Computed values

| Crystal | Symmetry | System | expt. | Theory | Remark | Result |
|---|---|---|---|---|---|---|
| rhombohedral Sb2Te3 | R-3m | +3.6% shear strain between [11-20] and [0001] | - | MACE-MPA-0+D3(BJ) (machine-learned potential) | - | lowest zone-center optical phonon frequency (negative if imaginary) 51.91 1/cm |
| ScLiSSe | R3m | - | - | GAM | - | volume 22.1 Å^3/atom |
| W2Ru3Ag3 | Amm2 | - | - | PBEsol | without LO-TO splitting | maximum zone-center phonon frequency (no LO-TO splitting) 238 1/cm |
| monoclinic InAgTe₂O₈ | C2/m | (001) plane strained biaxially by +1.5% | - | r²SCAN | without LO-TO splitting | maximum zone-center phonon frequency (no LO-TO splitting) 837 1/cm |
| orthorhombic Mn₆V₃NbTa₂ | Cmmm | - | - | PBEsol | doubtful: it relaxed to a cell whose proportions differ from the given one's by over 8% | speed of sound (longitudinal, polycrystalline) 6.245 km/s; transverse sound velocity vt of the polycrystalline aggregate 3.261 km/s; elastic Debye temperature θD 465.7 K |
| tetragonal BaO2 | I4/mmm | +1.5% uniaxial strain along [001] | - | r²SCAN | - | total energy per atom referenced to zero strain 1.386 meV per atom; longitudinal stress in uniaxial tension (+) or compression (−) 1.718 GPa |
| tetragonal Cd₄BeSe₅ | I-4 | - | - | MGGAC | - | electron band mass 0.18 m_e |
| antiperovskite SnCa₃O | Pm-3m | - | volume 22.59 Å³/atom (diffraction) | LDA | - | volume 20.9 Å^3/atom |